According to PBEsol, cubic Li2AgIn [F-43m] has an atomic volume of 17.1 Å³ per atom. Measurements on Li2AgIn (F-43m) find a volume of 17.74 Å³/atom (diffraction).
At the LDA level, tetragonal Na4IrO4 [I4/m] (uniaxially strained by -2.4% along [110]) shows an atomic volume of 12.4 Å³ per atom.
At the SevenNet-0 (machine-learned potential) level, In5Ga2PAs6 [R3m] (+1.5% biaxial strain in the (0001) plane) shows an atomic volume of 27.9 Å³ per atom.
At the r²SCAN level, TiMoN2 [Cc] (+1.5% biaxial strain in the (100) plane) shows an atomic volume of 10.1 Å³ per atom.
At the PET-OMat-S (machine-learned potential) level, hexagonal Ni2In [P6_3/mmc] shows an atomic volume of 14.0 Å³ per atom. In experiments on it, the volume is 13.56 Å³/atom (diffraction).
At the PBE level, tetragonal Er2NiGa12 [P4/nbm] shows an atomic volume of 18.4 Å³ per atom.
At the PBE level, AlB2-type NbB2 shows an atomic volume of 9.3 Å³ per atom.
At the PBEsol level, hexagonal CeYCo6B4 [P6/mmm] ((0001) in-plane biaxial strain of -3%) shows an atomic volume of 10.3 Å³ per atom.
At the rev-vdW-DF2 level, rhombohedral PbSnI6 [R3] shows an atomic volume of 41.4 Å³ per atom.
At the PBEsol level, cubic GeTe shows an atomic volume of 25.6 Å³ per atom. Experimentally, GeTe (Fm-3m) has a volume of 27.16 Å³/atom (diffraction).
At the PBE level, alpha-KHF2 shows an atomic volume of 14.2 Å³ per atom. In experiments on KHF2 (I4/mcm), the volume is 13.68 Å³/atom (diffraction).
At the LDA level, monoclinic Sn6SSe3Te2 [C2/m] shows an atomic volume of 26.8 Å³ per atom.